Simulation summary

Experiment gives unstrained GaP (zinc-blende, F-43m) a band gap of 2.3 eV (indirect). When zinc-blende GaP (under biaxial strain of +1.6% in the (001) plane, other dimensions fixed) is calculated with HSE06@PBE, the calculated bandgap energy is 2.14 eV.
We ran GGA-PBEsol on tetragonal TiTaMo2 (P4mm) and found that its calculated bandgap energy is 0.00 eV.
When unstrained NaInO2 (rhombohedral delafossite, R-3m) is measured, the band gap is 3.9 eV (powder, diffuse reflectance spectroscopy). We ran GGA-PBEsol on rhombohedral NaInO2 (R-3m) (-2.25% uniaxial deformation along [0001], cell otherwise fixed) and found that its calculated bandgap energy is 2.11 eV.
As measured, Tl3TaS4 (I-43m) has a band gap of 2.7 eV (optical absorption edge). When cubic Tl3TaS4 (I-43m) is calculated with HSE06@PBE, the calculated bandgap energy is 3.18 eV.
We ran HSE06@PBE on antifluorite K2Te (at 1.5 GPa) and found that its calculated bandgap energy is 3.17 eV.
We ran LAK on cubic Cs4I3Cl (Im-3m) and found that its calculated bandgap energy is 4.58 eV.
In the lab, KBr (phase not stated) shows a band gap of 7.5 eV (50 K). When B2 KBr is calculated with GGA-PBE, the calculated bandgap energy is 3.90 eV.
We ran HSE06@PBE on cubic CdAl2O4 (Fd-3m) (fixed ZnAl2O4 cell) and found that its calculated bandgap energy is 5.05 eV.
When O3-NaScO2 (R-3m) (at 4 GPa) is calculated with GW (G0W0@PBEsol), the calculated bandgap energy is 6.50 eV.
In the lab, Mg0.5Zn0.5O (alloy) shows a band gap of 4.5 eV (film). We ran HSE06@PBE on trigonal MgZnO2 (P3m1) (under biaxial strain of -0.75% in the (0001) plane) and found that its calculated bandgap energy is 3.60 eV.
We ran DFT-LDA on tetragonal TiNbC2 (P4/mmm) and found that its calculated bandgap energy is 0.00 eV.
We ran HSE03 on tetragonal ScInN2 (P4/nmm) (2/2 superlattice) and found that its calculated bandgap energy is 1.31 eV.
As measured, NbB2 (AlB2 type, P6/mmm) at ambient pressure has a band gap of 0 eV (a metal, no gap). We ran r²SCAN on AlB2-type NbB2 (at 6 GPa) and found that its calculated bandgap energy is 0.00 eV.
We ran GW (G0W0@PBEsol) on trigonal MgBe2N2 (P-3m1) and found that its calculated bandgap energy is 5.64 eV.
Measurements on CaS (Fm-3m) find a band gap of 4.4 eV (indirect). When B1 CaS is calculated with GW (G0W0@PBEsol), the calculated bandgap energy is 4.00 eV.
When cubic ZrTi3Ni4Sn4 (P-43m) is calculated with GGA-PBE, the calculated bandgap energy is 0.46 eV.
We ran GGA-PBEsol on CuAu-ordered GaAlN2 (P-4m2) and found that its calculated bandgap energy is 2.78 eV.
When LiCl (rock-salt, Fm-3m) at ambient pressure is measured, the band gap is 9.5 eV (approximate). When rock-salt LiCl (Fm-3m) (at 2 GPa) is calculated with GW (G0W0@PBE), the calculated bandgap energy is 9.46 eV.
We ran PBE+D3 on trigonal InAl2N3 (P3m1) (under biaxial strain of +3% in the (0001) plane, other dimensions fixed) and found that its calculated bandgap energy is 1.17 eV.
In the lab, BAs (zincblende, F-43m) shows a band gap of 1.83 eV (single crystal, UV-Vis transmission). When orthorhombic BAs (Fmm2) is calculated with HSE, the calculated bandgap energy is 0.38 eV.
We ran GGA-PBE on Al2AsSb (P-4m2) (+1% biaxial strain in the (001) plane) and found that its calculated bandgap energy is 0.73 eV.
In experiments on TiH2 (phase not stated), the band gap is 0 eV (a metal, no gap). We ran r²SCAN on epsilon-TiH2 (I4/mmm) and found that its calculated bandgap energy is 0.00 eV.
When tetragonal Al2PSb (P-4m2) is calculated with GW (G0W0@PBEsol), the calculated bandgap energy is 1.17 eV.
When rhombohedral TlYS2 (R-3m) (fixed KYS2 cell) is calculated with HSE06@PBE, the calculated bandgap energy is 2.02 eV.